{"formula": "defect chalcopyrite cadmium indium telluride", "sg": "I-4, no. 82", "case": "r2SCAN+rVV10 optimized structure", "xc": "DD-RSH-CAM with spin-orbit coupling", "calculated band gap [eV]": 1.61, "measured": "band gap 1.15 eV (indirect)"}
{"formula": "hcp lutetium", "xc": "rVV10", "net magnetic moment [μB/atom]": 0.00}
{"formula": "baddeleyite-type hafnium oxide", "xc": "r²SCAN0", "calculated band gap [eV]": 6.87, "measured": "band gap 5.8 eV (monoclinic)"}
{"formula": "YAG garnet", "xc": "r²SCAN0", "highest phonon at Γ with LO-TO splitting [cm⁻¹]": 892}
{"formula": "Cr23C6", "sg": "Fm-3m", "xc": "LAK", "volume [Å³/atom]": 11.8, "measured": "volume 10.41 Å³/atom (diffraction)"}
{"formula": "antifluorite sodium oxide", "xc": "SCAN", "formation energy [eV/atom]": -1.40, "measured": "formation enthalpy -414.22 kJ/mol (298.15 K)"}
{"formula": "delafossite copper aluminum oxide", "sg": "R-3m, no. 166", "xc": "revPBE", "remark": "of the electrons alone, at long wavelengths", "refractive index": 2.35, "birefringence": 0.303}
{"formula": "hcp Ru", "sg": "P63/mmc", "xc": "r²SCAN+rVV10", "cohesive energy [eV per atom]": 6.69, "measured": "cohesive energy 640 kJ/mol (standard atomisation enthalpy)"}
{"formula": "C14 YOs2", "sg": "P63/mmc", "xc": "vdW-DF-cx", "volume [Å³/atom]": 17.6}
{"formula": "perovskite potassium cobalt fluoride", "xc": "optB86b-vdW", "spin moment of Co [μB]": 2.47, "measured": "ordered moment 3.33 μB (powder, for Co, neutron diffraction)"}
{"formula": "tetragonal CaC2 (calcium carbide)", "sg": "I4/mmm, no. 139", "xc": "r²SCAN0", "calculated least direct gap [eV]": 4.76}
{"formula": "CrCl2", "sg": "Pnnm", "xc": "PBE", "lattice constant a [Å]": 6.392, "lattice constant b [Å]": 7.091, "lattice constant c [Å]": 3.402, "measured": "a = 6.624, b = 5.974, c = 3.488 Å (X-ray powder diffraction, on the paper's own axes)"}
{"formula": "orthorhombic BaZnOS (barium zinc oxysulfide)", "sg": "Cmcm, no. 63", "xc": "r²SCAN+D4", "formation energy [eV/atom]": -2.08}
{"formula": "B1 potassium iodide", "xc": "rev-vdW-DF2", "bulk modulus [GPa]": 13, "measured": "bulk modulus 12.15 GPa (rock salt, single crystal, 298 K, adiabatic, ultrasonic pulse)"}
{"formula": "In2Te3", "sg": "Imm2", "xc": "PBE+D3", "formation energy [eV/atom]": -0.25, "measured": "In2Te3 (F-43m): formation enthalpy -191.7 kJ/mol, or -0.3974 eV/atom"}
{"formula": "cadmium silicon phosphide chalcopyrite", "case": "geometry: r2SCAN", "xc": "r²SCANh", "calculated band gap [eV]": 2.07, "measured": "band gap 2.2 eV (chalcopyrite, 298 K)"}